Simulation summary

r²SCAN gives FeB-type MnB in Pnma a lattice constant a of 5.482 Å, a lattice constant b of 2.957 Å and a lattice constant c of 4.107 Å. As measured, it has a = 5.563, b = 2.977, c = 4.147 Å (300 K, diffraction, on the paper's own axes).
B3LYP gives beta-dipotassium chromate a lattice constant a of 7.786 Å, a lattice constant b of 6.119 Å and a lattice constant c of 10.480 Å. Experiment gives it a = 5.92 Å (oP28, on the paper's own axes).